Calculated properties

| Formula | Space group | System | experiment | Functional | Remark | Result |
|---|---|---|---|---|---|---|
| PtCuAl | F-43m | - | - | EAM (force field) | - | bulk modulus B 135 GPa |
| Ti4AlN3 | P63/mmc | - | volume = 11.33 Å³/atom (diffraction) | GFN1-xTB (tight binding) | - | V/N 10.2 Å^3/atom |
| LiCl (lithium chloride) | Pm-3m | - | LiCl (Fm-3m): formation enthalpy = -408.5 kJ/mol (compiled standard enthalpy) | SCAN | - | E_form -1.80 eV per atom |
| ZrSiC2 | P63mc | - | - | LAK | - | CBM effective mass 0.27 m_0 |
| B3 zinc oxide | - | +5.4% shear strain between [001] and [110] | unstrained ZnO (hexagonal (C6v), P63mc): electron mass = 0.28 m_e (single crystal) | r2SCAN | - | CBM effective mass 0.17 m_0 |
| SnWO5 | Pmn21 | - | - | PET-OMAD-S (machine-learned potential) | - | highest Γ-point phonon frequency of the simulation cell 958.2 cm^-1 |
| Cs3AgO | P63/mmc | -3% biaxial strain in the (10-10) plane | - | MACE-MPA-0+D3(BJ) (machine-learned potential) | - | V/N 36.0 Å^3/atom |
| TaHfC | P3m1 | - | - | optB88-vdW | - | density of states N(E) averaged over approximately EF ± 0.2 eV 0.929 states/eV per atom; mean Fermi speed 3.019 10⁵ m/s |
| K2PdC2 | P-3m1 | +1.2% uniaxial strain along [0001] | - | vdW-DF-cx | - | E(ε) − E(0) 2.785 meV atom⁻¹; applied uniaxial stress (σ > 0 for tension) 3.041 GPa |
| Bi2RuFeO6 | Pmm2 | - | - | PBEsol | doubtful | net spin moment 0.33 μ_B/atom |
| Mn2CoNi | P2/m | - | - | PBE | not the ground state | density of states N(E) averaged over approximately EF ± 0.2 eV 1.494 states/eV per atom; mean Fermi speed 2.078 10⁵ m/s; spin polarization P close to the Fermi level 12.24 %; maximum site-projected spin moment 2.119 μB |
| BaCaF4 | P4/mmm | - | - | LDA | - | computed minimum direct band gap 6.391 eV |
| Pd3VCrBi4 | P63/mmc | - | - | PBE | - | V/N 21.4 Å^3/atom |
| CdZnSnO4 | Imma | - | - | MACE-MPA-0 (machine-learned potential) | without LO-TO splitting | highest-frequency Γ mode without LO–TO splitting 562 cm^-1 |
| MgGeO2 | C2/m | at 5 GPa | - | rev-vdW-DF2 | - | unit cell dimension a 4.265 angstrom; cell length b 4.186 angstrom; c-axis length 10.23 angstrom; crystal density 4.695 g/cm3; avg. NN distance rNN 2.028 angstrom; minimum distance from Mg to its nearest neighbors 2.086 angstrom |
| Ba2ScTaO6 | P4/mmm | - | - | PBEsol | - | E_form -3.27 eV per atom |
| Zr2Al | I4/mcm | - | - | PET-OMat-S (machine-learned potential) | - | V/N 21.0 Å^3/atom |
| Mo4Al2CO | P-3m1 | - | - | MACE-MPA-0 (machine-learned potential) | - | elastic constant C11 246.9 GPa; elastic constant C12 154.2 GPa; elastic constant C13 106.2 GPa; elastic constant C33 323.3 GPa; elastic constant C44 22.85 GPa |
| In3AsSb2 | I-4m2 | +2.25% biaxial strain in the (001) plane | - | PBEsol | - | V/N 33.1 Å^3/atom |
| HfTi3O8 | Cm | -2.25% biaxial strain in the (001) plane, other dimensions held | - | GFN1-xTB (tight binding) | - | E(ε) − E(0) 11.45 meV atom⁻¹; direction-averaged in-plane stress σip (positive for tension) -7.711 GPa |
| PtCoPd | P3m1 | - | - | WC | - | density of states N(E) averaged over approximately EF ± 0.2 eV 1.111 states/eV per atom; mean Fermi speed 3.679 10⁵ m/s; spin polarization P close to the Fermi level -65.18 %; maximum site-projected spin moment 2.034 μB |
| AgH4BiO4 | P2/m | - | - | PBE+D3(BJ) | doubtful | directionally averaged hole effective mass (harmonic mean) 1.579 m_0 |
| Ti7Cu3Al4 | P4mm | -2% biaxial strain in the (001) plane | - | PBE | - | V/N 15.1 Å^3/atom |
| antifluorite Li2S | Fm-3m | +3.6% biaxial strain in the (110) plane | unstrained Li2S (Fm-3m): density = 1.64 g/cm³ | PBE | - | crystal density 1.557 g/cm3; avg. NN distance rNN 2.481 angstrom; minimum distance from Li to its nearest neighbors 2.481 angstrom; longest Li bond length in the first coordination shell 2.552 angstrom; (110) out-of-plane strain -1.470 % |
| Ag2TaNbO6 | R3 | - | - | RPBE | - | Hill shear modulus 32.46 GPa; isotropic Young's modulus in the Voigt–Reuss–Hill (VRH) scheme 89.31 GPa; elastic constant C11 182.8 GPa; elastic constant C12 91.37 GPa; elastic constant C13 82.71 GPa |
| NiHgAsBr | P3m1 | - | - | SevenNet-l3i5 (machine-learned potential) | doubtful: it relaxed to a cell whose proportions differ from the given one's by over 8% | E_form -0.17 eV per atom |
| BiSb5Te9 | Cm | - | - | SevenNet-l3i5+D3(BJ) (machine-learned potential) | - | V/N 31.8 Å^3/atom |
| 1T-SnSe2 | P-3m1 | - | - | LDA | - | Hill shear modulus 20.69 GPa; isotropic Young's modulus in the Voigt–Reuss–Hill (VRH) scheme 52.47 GPa; elastic constant C11 114.3 GPa; elastic constant C12 32.42 GPa; elastic constant C13 22.52 GPa |
| W2SbP2 | P63/mmc | on the lattice of Cr2SbP2 | - | rev-vdW-DF2 | - | computed E_gap 0.00 eV |
| luzonite Ga0.75Al0.25As | - | - | - | mBJ | - | directionally averaged hole effective mass (harmonic mean) 0.211 m_0 |
| ordered Ge0.3Si0.7 | R3m | at 1.5 GPa | - | PBE | - | unit cell dimension a 3.907 angstrom; c-axis length 47.81 angstrom; crystal density 3.267 g/cm3; avg. NN distance rNN 2.376 angstrom; minimum distance from Si to its nearest neighbors 2.354 angstrom; longest Si bond length in the first coordination shell 2.413 angstrom |
| Pb2ZrSnO6 | Cm | - | - | LDA | doubtful: it includes the strain energy of another functional's geometry | E_form -2.14 eV per atom |